Simulation summary

SevenNet-0 (machine-learned potential) predicts that Bi₃N₈V₃ (Pm) (remark: doubtful: it relaxed to a cell whose proportions differ from the given one's by over 8%; without LO-TO splitting) has a top zone-centre optical mode of 779 cm-1.
MACE-MPA-0 (machine-learned potential) gives Cu₂O₄Sn (Fd-3m) (remark: without LO-TO splitting) a top zone-centre optical mode of 534 cm-1.
GGA-PBEsol predicts that half-Heusler NbCoSb (F-43m) (remark: without LO-TO splitting) has a top zone-centre optical mode of 232 cm-1.
PET-MAD-S 1.6 (machine-learned potential) predicts that ordered In₀.₅Al₀.₅As₀.₅Sb₀.₅ (Pmm2) (remark: without LO-TO splitting) has a top zone-centre optical mode of 327 cm-1.
PET-MAD-S 1.6 (machine-learned potential) predicts that Bi₂GeHg (P3m1) (remark: without LO-TO splitting) has a top zone-centre optical mode of 196 cm-1.
BLYP predicts that a 2D sheet of tantalum disulphide (+3.2% equibiaxial in-plane strain) (remark: without LO-TO splitting) has a top zone-centre optical mode of 333 cm-1.
PBE+D3(BJ) predicts that In2SeS (R3m) (remark: without LO-TO splitting) has a top zone-centre optical mode of 264 cm-1.
GGA-PBEsol gives AuCuSn2 (P-3m1) (-3.6% uniaxial strain along [0001], other dimensions held) (remark: without LO-TO splitting) a top zone-centre optical mode of 258 cm-1.
r2SCAN meta-GGA predicts that Co₃IrSi₄ (R3) (ε_[0001] = +1%, uniaxial) (remark: without LO-TO splitting) has a top zone-centre optical mode of 427 cm-1.
PET-OMat-S (machine-learned potential) gives Ru2TiAl3 (Pmmm) (remark: without LO-TO splitting) a top zone-centre optical mode of 381 cm-1.
PET-OMAD-S (machine-learned potential) gives ordered Sc₀.₆Al₀.₄N (I4/mmm) (remark: without LO-TO splitting) a top zone-centre optical mode of 778 cm-1.
PET-OMAD-S+D3(BJ) (machine-learned potential) gives vacancy-ordered double perovskite dicesium tin hexaiodide (ε_[001] = -1%, uniaxial) (remark: without LO-TO splitting) a top zone-centre optical mode of 168 cm-1.
GGA-PBEsol predicts that ScN (Fm-3m) (at 9 GPa) (remark: without LO-TO splitting) has a top zone-centre optical mode of 340 cm-1. Experimentally, ScN (Fm-3m) has a highest zone-centre phonon of 340.7 cm⁻¹ (film, spectroscopic ellipsometry).
GFN1-xTB (tight binding) predicts that AsB₃P₂ (I-4m2) (+1% uniaxial deformation along [100], cell otherwise fixed) (remark: without LO-TO splitting) has a top zone-centre optical mode of 756 cm-1.
PET-OMat-S (machine-learned potential) predicts that FeNi₇Pt₆ (P4/mmm) (remark: without LO-TO splitting) has a top zone-centre optical mode of 243 cm-1.
GGA-PBEsol gives cubic elpasolite cesium lanthanum lithium bromide (remark: without LO-TO splitting) a top zone-centre optical mode of 222 cm-1.